Calculated properties

formula & space group & case & method & remark & result & observed \\
\hline
CdCa2AsSb & Cmc21 & substitutional Cu on the Cd site (CuCd), 1 out of 6 & vdW-DF2 & doubtful & substitution energy 0.54 eV & - \\
BaFeRhAs2 & I-4m2 & (100) surface, 7.9 Å film & HSE06 & - & density of states within about 0.2 eV of the Fermi level 0.313 states/eV per atom; spin polarisation near the Fermi level 56.45 %; largest spin moment on one atom 3.136 μB & - \\
In3Au4MgSr2 & C222 & substitutional Pt on the Au site (PtAu) (site 1 of 3), 1 out of 12 & r2SCAN+SOC & - & density of states within about 0.4 eV of the Fermi level 0.464 states/eV per atom & - \\
Cu5NiPt4 & - & (100)-oriented film, ca. 13 Å thick, in the ordered crystal's own setting, outermost Cu sites occupied by Ag & PBEsol & - & magnetic moment 0.13 μB/atom & - \\
ZnMg2O3 & P42/mmc & substitutional Al on the Zn site (AlZn), 1 out of 8 & OFR2 & doubtful: it includes the strain energy of another functional's geometry & substitution energy -2.62 eV & - \\
Au2Sb & P63/mmc & (11-20) facet, film 4.2 angstroms in thickness & rev-vdW-DF2 & - & theoretical band gap 0.00 eV & - \\
GaPt2Mg & P63/mmc & neutral Mg-on-Ga antisite defect (MgGa), 32-atom host supercell & HSE06 & - & density of states within about 0.4 eV of the Fermi level 0.316 states/eV per atom & - \\
Ga8Pt6Ge & R-3 & (10-11) facet, film 11.8 angstroms in thickness & HSE06 & - & work function 4.70 eV & - \\
Cu2Pd3W & P4/mmm & - & PBEsol & - & elastic constant C33 239.0 GPa; elastic constant C44 126.6 GPa; Poisson's ratio (Hill average) 0.328; longitudinal speed of sound in a polycrystal 4.995 km/s; transverse speed of sound in a polycrystal 2.526 km/s; elastic Debye temperature 353.0 K & - \\
TaS2H & R3m & 2D form, 2-layer-thick film & SCAN & - & electron affinity 4.10 eV & - \\
Al3AgSc3Ge2 & P31m & neutral missing Al atom (VAl), 27-atom cell, chemical potentials of the pure elements & PET-OMAD-S (machine-learned potential) & - & formation energy 0.78 eV & - \\
double perovskite IrZnLa2O6 & - & (010) facet, film 5.7 angstroms in thickness & vdW-DF-C09 & doubtful: it includes the strain energy of another functional's geometry & surface energy 1.72 J/m2 & - \\
ScIBr & P21/m & 2D form, 4-layer-thick film & rVV10 & - & work function 3.51 eV & - \\
Sr3SiO & Imma & - & r2SCAN & - & volume 25.7 Å³/atom & Sr3SiO (Pnma): volume 25.54 Å³/atom (diffraction) \\
W4SrO12 & Im-3m & neutral C interstitial (C_i), 34-atom cell, chemical potentials of the pure elements & r2SCAN & doubtful: the cell's symmetry or starting geometry may have kept it from a lower structure & formation energy 9.28 eV & - \\
MgHg2MnTe4 & P-4m2 & - & HSE06 & - & largest spin moment on one atom 4.659 μB & - \\
Zn5Cu6Ge & P2/m & neutral missing Cu atom (VCu) (next to 4 Cu, 1 Ge and 7 Zn), 24-atom cell, chemical potentials of the pure elements & r2SCAN & - & formation energy 0.47 eV & - \\
Ag4SSe & P4mm & substitutional Pb on the Ag site (PbAg), 1 out of 16 & r2SCAN & - & substitution energy 0.49 eV & - \\
MgBaSiS4 & P21/m & substitutional Sb on the Mg site (SbMg), 1 out of 4 & DD-r2SCANH & doubtful & theoretical widest gap near the Fermi level 2.190 eV & - \\
BaMgPdZn & R3m & - & r2SCAN & - & density of states within about 0.4 eV of the Fermi level 0.537 states/eV per atom & - \\
Ni2CoMo & I4/mmm & (100) facet, film 3.5 angstroms in thickness & r2SCAN & - & surface energy 2.85 J/m2 & - \\
NbTa2TiC4 & I-4m2 & (100) facet, film 11.0 angstroms in thickness & rev-vdW-DF2 & - & work function 3.97 eV & - \\
Sn3Ag12Au & Amm2 & neutral missing Ag atom (VAg) (site 4 of 7), 32-atom cell, chemical potentials of the pure elements & HSE06 & doubtful: it includes the strain energy of another functional's geometry & formation energy 0.52 eV & - \\
BiPbFr & Imm2 & (010) facet, film 14.3 angstroms in thickness & optPBE-vdW & - & ionization potential 3.58 eV & - \\